formula & space group & case & theory & result & experiment \\
\hline
Fe3Ni5 & Pmm2 & - & PET-OMat-S (machine-learned potential) & atomic volume 11.1 A^3/atom & - \\
Bi₂PbHfO₆ & Pmm2 & - & SCAN & enthalpy of formation -1.82 eV atom⁻¹ & - \\
hexagonal InGaO₃ & P6₃/mmc & (11-20) in-plane biaxial strain of -3% & DFT (LDA) & electron effective mass m* 0.22 m0 & - \\
ordered Zr₀.₅Ti₀.₅N & P-6m2 & (0001) in-plane biaxial strain of -0.75% & PET-MAD-S 1.6 (machine-learned potential) & atomic volume 10.7 A^3/atom & - \\
WSSe & P-6m2 & - & TPSS & calculated smallest direct gap 0.972 eV & WSSe (alloy, P63/mmc): optical gap 1.77 eV (1 layer, micro-photoluminescence peak) \\
Mg₂Mn₂N & P4/mmm & - & DFT-PBE & cell parameter a 4.354 angstrom; unit-cell parameter c 3.750 angstrom; mass density 4.028 g/cm³; mean nearest-neighbor separation 2.196 angstrom & - \\
paraelectric SnPSe3 & P21/c & on the lattice of SnPS3 & HSE06@PBE & calculated smallest direct gap 2.023 eV & unstrained SnPSe3 (P21/c): band gap 1.73 eV (single crystal) \\
Ga3P2Sb & I-4m2 & - & PBE+D3 & calculated electronic band gap 0.46 eV & Ga3P2Sb (alloy, F-43m): band gap 1.65 eV (film) \\